Compound; Space group; Case; Theory; Remark; Result; experiment
Al2FeHg2Mn3; No. 69; in the Mn3FeZn2Al2 lattice; PBEsol; -; "density of electronic states g(E) within roughly 0.2 eV on either side of the Fermi level 0.568 states/eV per atom; spin polarisation near the Fermi level -51.68 %; G_VRH 93.14 GPa; VRH-averaged elastic modulus E 248.3 GPa; maximum spin magnetic moment on a single atom 2.492 μB; ν_VRH 0.333"; -
CdGaPTe; No. 160; -; LDA; -; density of electronic states g(E) within roughly 0.2 eV on either side of the Fermi level 0.070 states/eV per atom; -
Ag3In4; C2/m; -; r²SCAN; -; volume 23.4 A^3/atom; -
magnesium acetylide; No. 136; +0.75% (110) biaxial strain; mTASK; -; theoretical bandgap energy 3.68 eV; -
AsMnOZn; No. 129; moments alternating up-down-up-down; SOGGA; -; "maximum spin magnetic moment on a single atom 3.735 μB; energy relative to the ferromagnetically initialized state -66.03 meV per Mn atom"; -
ordered InP0.5As0.5; No. 6; +1.5% (100) biaxial strain; r²SCAN; -; "length of lattice vector a 7.275 Å; b-axis lattice constant 4.312 Å; lattice parameter c 10.55 Å; mass density 5.051 g/cm^3; average distance from each atom to its closest neighbor 2.592 Å; shortest bond length from P to its first coordination sphere 2.561 Å"; -
Ni5GeSi; P4/mmm; +2% biaxial strain in the (110) plane; PBEsol; -; volume 11.7 A^3/atom; -
NbTa2W5; No. 42; -; PBEsol+DMFT; -; "largest long-lived d-shell local moment in the paramagnetic state 0.069 μB; largest unscreened (instantaneous) d-shell local moment 1.700 μB; ratio of the quasiparticle effective mass to the band mass 1.007"; -
HfRb4S4; No. 121; at 1 GPa; HSE06; -; "length of lattice vector a 7.712 Å; lattice parameter c 12.22 Å; mass density 2.965 g/cm^3; average distance from each atom to its closest neighbor 2.736 Å; shortest bond length from Rb to its first coordination sphere 3.149 Å; maximum distance from Rb to its first-shell neighbors 3.191 Å"; -
Co2MnNi5; No. 65; -; PBEsol; -; ΔEf 0.00 eV per atom; -
3R-tantalum(IV) sulfide; -; (0001) in-plane biaxial strain of +1%, no out-of-plane cell relaxation; BEEF-vdW; -; "density of electronic states g(E) within roughly 0.2 eV on either side of the Fermi level 0.837 states/eV per atom; average Fermi velocity 2.372 10⁵ m/s; strain energy 2.972 meV per atom; average of the two in-plane principal stresses (tension taken as positive) 2.300 GPa"; -
Ga4S4SeTe; No. 12; -; r²SCAN; -; "R(589 nm) 53.89 %; real part of the complex refractive index at 589 nm 3.203; k (589 nm) 3.181; real part of the complex refractive index at 193 nm 1.492; k (193 nm) 2.105"; -
A15 SnZr3; No. 223; -; LDA; -; theoretical bandgap energy 0.00 eV; band gap = 0 eV (A15, a metal, no gap)
tungsten disilicide; No. 62; -0.8% (001) biaxial strain; rev-vdW-DF2; -; density of electronic states g(E) within roughly 0.4 eV on either side of the Fermi level 0.105 states/eV per atom; -
Ge3PbSi4Y6; No. 1; -; revTPSS; -; density of electronic states g(E) within roughly 0.4 eV on either side of the Fermi level 0.436 states/eV per atom; -
Rh2SnU2; No. 127; +3% (001) biaxial strain; PBEsol; -; theoretical bandgap energy 0.00 eV; unstrained Rh2SnU2 (P4/mbm): band gap = 0 eV (metallic, no gap)
FeMo; No. 129; -; EAM (force field); not the ground state; volume 13.7 A^3/atom; -
AgCo2Sb4; No. 166; -; LDA; -; density of electronic states g(E) within roughly 0.2 eV on either side of the Fermi level 0.456 states/eV per atom; -
AlRuTi; No. 51; -; PBEsol; -; Debye temperature derived from elastic moduli 426.9 K; -
Mo3PtS7Te; No. 6; -; LDA; doubtful: it includes the strain energy of another functional's geometry; ΔEf -0.77 eV per atom; -
L12 Al3Pu; -; +4.5% (001) biaxial strain; PBEsol; -; "mass density 6.834 g/cm^3; average distance from each atom to its closest neighbor 3.001 Å; shortest bond length from Al to its first coordination sphere 3.001 Å; maximum distance from Al to its first-shell neighbors 3.109 Å; out-of-plane strain normal to (001) -2.917 %"; unstrained Al3Pu (cubic, Pm-3m): density = 6.862 g/cm³ (form stable above 1483 K, X-ray density)
GaZr3; No. 221; -; SevenNet-0 (machine-learned potential); -; "isotropic aggregate VP 4.191 km/s; shear sound speed (polycrystalline) 1.449 km/s; Debye temperature derived from elastic moduli 178.5 K"; -
Al2S2Se3; No. 8; [010] axis strained uniaxially by +2%; HSE06; -; volume 24.5 A^3/atom; -
PtPdSi2; Fm-3m; -; PBEsol; -; "length of lattice vector a 6.065 Å; mass density 10.65 g/cm^3; average distance from each atom to its closest neighbor 2.626 Å; minimum distance from Pt to any other atom 2.626 Å"; -